Simulation summary

optB88-vdW gives Cu2HfP2 (P-3m1) an average volume per atom of 15.5 Å³/atom. HSE predicts that V3NiN (#221) (in the unit cell of V3PtN) has a spin polarization near the Fermi level of 17.81 % and a maximum atom-resolved spin moment of 0.845 μB. MACE-MPA-0 (machine-learned potential) predicts that CsLiIrCl6 (P312) has an elastic stiffness constant C44 of 6.75 GPa, a Poisson's ratio (Voigt–Reuss–Hill average) of 0.323, a polycrystalline longitudinal sound velocity of 2.637 km s⁻¹, a polycrystalline transverse sound velocity of 1.347 km s⁻¹ and an elastic-constant Debye temperature T_D of 140.9 K. HSE06+D3(BJ) predicts that WHfS2Te2 (#164) (biaxially strained by -1.5% in the (0001) plane, cell otherwise fixed) has a calculated energy gap of 0.00 eV. PET-OMAD-S (machine-learned potential) gives Ta2Nb2VN5 (#187) (+1.5% equibiaxial strain in (0001)) an energy relative to the unstrained structure of 9.104 meV atom⁻¹ and an average in-plane stress (tensile positive) of 9.229 GPa. HSE predicts that Rh5Al3 (Cmmm) (+1% biaxial strain in the (010) plane) has an electronic DOS in a window of about ±0.2 eV centered on the Fermi energy of 0.326 states/eV per atom, an energy relative to the unstrained structure of 3.312 meV atom⁻¹ and an average in-plane stress (tensile positive) of 3.808 GPa. SG4 predicts that ordered Ta0.5Nb0.5W (#47) (-1.5% equibiaxial strain in (001)) has an electronic DOS in a window of about ±0.2 eV centered on the Fermi energy of 0.650 states/eV per atom, a mean Fermi speed of 7.206 10⁵ m/s, an energy relative to the unstrained structure of 9.026 meV atom⁻¹ and an average in-plane stress (tensile positive) of -5.881 GPa. r²SCAN predicts that Ti6C5N (#12) has a ΔH_f of -1.23 eV per atom. GGA-PBEsol gives Ta3MoC4 (I4/mmm) an electronic DOS in a window of about ±0.2 eV centered on the Fermi energy of 0.396 states/eV per atom, an arithmetic mean of the Voigt and Reuss shear moduli of 220.5 GPa, a Young's modulus E in the Hill approximation of 545.8 GPa, an elastic stiffness constant C11 of 769.4 GPa, an elastic stiffness constant C12 of 130.6 GPa and an elastic stiffness constant C13 of 135.8 GPa. SevenNet-0 (machine-learned potential) predicts that Y2TaAs3O (Immm) has a K_0 of 93 GPa. GGA-PBEsol predicts that Ta5Pb (#65) has an elastic-constant Debye temperature T_D of 250.8 K. HSE predicts that Y2Mo2O7 (#227) (15 GPa) has a calculated energy gap of 0.00 eV. r²SCAN gives YSn2 (I41/amd) a crystallographic density D_x of 6.322 g/cm^3, an average distance from each atom to its closest neighbor of 3.017 Å, a unit-cell parameter a of 4.179 Å, a lattice parameter c of 19.63 Å and a mean distance between the tin site and the 3 closest atoms of 2.894 Å. SCAN+rVV10 gives Ba2PtO2F2 (#139) (remark: doubtful: it includes the strain energy of another functional's geometry) a ΔH_f of -2.81 eV per atom. PBEsol+D3(BJ) gives ordered SnS1.25Te0.75 (#156) (-1% axial strain in the [1-100] direction) a calculated energy gap of 0.00 eV. r²SCAN gives ordered PbSe0.6Te0.4 (#12) (1.5 GPa) an average volume per atom of 30.6 Å³/atom. r2SCAN+D3(BJ)-ATM predicts that Cu3Al2GaSe6 (#5) has a ΔH_f of -0.56 eV per atom. GGA-PBEsol predicts that ZrTaV2GeSi (#6) has an electronic DOS in a window of about ±0.4 eV centered on the Fermi energy of 0.497 states/eV per atom. r²SCAN predicts that La4PdPt3Si4 (C2) (+2% biaxial strain in the (001) plane) has a calculated energy gap of 0.00 eV. rev-vdW-DF2 predicts that Hf3Sn2Se7Te3 (#156) has an average volume per atom of 27.3 Å³/atom. GGA-PBEsol predicts that lithium nitrate (LiNO3) (#167) (+0.5% axial strain in the [1-100] direction) (remark: without LO-TO splitting) has a maximum zone-center phonon frequency (no LO-TO splitting) of 1410 cm^-1. In the lab, unstrained LiNO3 (R-3c) shows a highest zone-centre phonon of 1385 cm⁻¹ (single crystal, polarized Raman spectroscopy). HSE gives SnMo3Se6Te2 (#156) (4.5 GPa) a calculated energy gap of 0.00 eV. LDA predicts that CuZnSi2O6 (#156) has a calculated energy gap of 0.00 eV. GGA-PBEsol predicts that γ-brass Au9In4 (+3% equibiaxial strain in (001)) has an average volume per atom of 18.8 Å³/atom. When unstrained Au9In4 (P-43m) is measured, the volume is 18.34 Å³/atom (diffraction).